compound & symmetry & functional & remark & result & lab value \\
\hline
CoRhIrS4 & Imma & HSE06 hybrid DFT & - & calculated lowest direct bandgap 1.05 eV & - \\
ZnFe$_{4}$Ta$_{2}$Si & P4/mmm, tetragonal & HSE06 hybrid DFT & - & calculated lowest direct bandgap 1.09 eV & - \\
SnCu$_{2}$PbCaTe$_{4}$ & F222, orthorhombic & HSE06 hybrid DFT & - & calculated lowest direct bandgap 0.43 eV & - \\
ScZnCuTl$_{2}$Se$_{4}$ & R3m, rhombohedral & HSE06 hybrid DFT & - & calculated lowest direct bandgap 1.61 eV & - \\
MgCrRhS4 & Imma & HSE06 hybrid DFT & - & calculated lowest direct bandgap 2.20 eV; calculated band gap with SOC 2.08 eV & - \\
K2LiVO4 & C2/m & HSE06 hybrid DFT & - & calculated lowest direct bandgap 5.70 eV & - \\
nitrogen oxide trifluoride & R3m, rhombohedral & HSE06 hybrid DFT & - & calculated lowest direct bandgap 7.47 eV & - \\
Ni$_{4}$LiO$_{5}$ & C2/m, monoclinic & r2SCAN meta-GGA & - & calculated lowest direct bandgap 0.22 eV & - \\
CaY2ReIrH12 & R3m & r2SCANh & - & calculated lowest direct bandgap 2.65 eV; ρ 5.78 g/cm³; energy above the convex hull of competing phases -10 meV/atom & - \\
alpha-strontium dibromide & - & HSE06 hybrid DFT & - & calculated lowest direct bandgap 5.54 eV & - \\
AuBSe$_{2}$ & Pna2$_{1}$, orthorhombic & HSE06 hybrid DFT & - & calculated lowest direct bandgap 2.43 eV; calculated band gap with SOC 2.38 eV; ρ 7.70 g/cm³; energy above the convex hull of competing phases 194 meV/atom & - \\
NdLiO$_{2}$ & P2$_{1}$/c, monoclinic & HSE06 hybrid DFT & 4f levels left out & calculated lowest direct bandgap 5.33 eV & - \\
BiIn$_{3}$Ni$_{4}$Zr$_{3}$LuLi$_{3}$ & Cm, monoclinic & HSE06 hybrid DFT & - & calculated lowest direct bandgap 0.52 eV; ρ 8.26 g/cm³; energy above the convex hull of competing phases 71 meV/atom & - \\
AlGaO$_{3}$ & R3c, rhombohedral & HSE06 hybrid DFT & - & calculated lowest direct bandgap 5.97 eV & AlGaO3 (alloy, R-3c): band gap 6.45 eV (film, XPS energy-loss onset) \\
zinc orthosilicate & Pmn2$_{1}$, orthorhombic & r2SCAN meta-GGA & - & calculated lowest direct bandgap 3.80 eV & Zn2SiO4 (willemite, R-3): band gap 5.4 eV \\
Zn$_{2}$NH$_{2}$Br$_{3}$ & C2, monoclinic & HSE06 hybrid DFT & - & calculated lowest direct bandgap 4.53 eV; calculated band gap with SOC 4.46 eV; ρ 3.56 g/cm³; energy above the convex hull of competing phases -28 meV/atom & - \\
Pt$_{2}$BaS$_{3}$ & P4$_{1}$2$_{1}$2, tetragonal & HSE06 hybrid DFT & - & calculated lowest direct bandgap 2.28 eV & - \\
lanthanum gallium garnet & C2, monoclinic & HSE06 hybrid DFT & - & calculated lowest direct bandgap 4.65 eV; ρ 5.63 g/cm³; energy above the convex hull of competing phases 57 meV/atom & - \\
α-BiB3O6 & C2 & r2SCANh & - & calculated lowest direct bandgap 5.80 eV; calculated band gap with SOC 4.81 eV; ρ 4.95 g/cm³; energy above the convex hull of competing phases 13 meV/atom & band gap 4.55 eV (single crystal), density 5.033 g/cm³ (α, single crystal) \\
PbGe$_{4}$Te$_{5}$ & R3m, rhombohedral & r2SCAN+rVV10 & - & calculated lowest direct bandgap 0.88 eV & - \\
magnesium ditelluride & Pbca, orthorhombic & HSE06 hybrid DFT & - & calculated lowest direct bandgap 1.63 eV & - \\
Be$_{2}$AcLaO$_{5}$ & Cc, monoclinic & HSE06 hybrid DFT & - & calculated lowest direct bandgap 5.77 eV; calculated band gap with SOC 5.76 eV & - \\
low-temperature monoclinic barium bismuth oxide & P2$_{1}$/c, monoclinic & HSE06 hybrid DFT & - & calculated lowest direct bandgap 1.79 eV & - \\
Ti$_{3}$HgO$_{7}$ & Cc, monoclinic & HSE06 hybrid DFT & - & calculated lowest direct bandgap 3.63 eV; calculated band gap with SOC 3.47 eV; ρ 6.14 g/cm³; energy above the convex hull of competing phases 100 meV/atom & - \\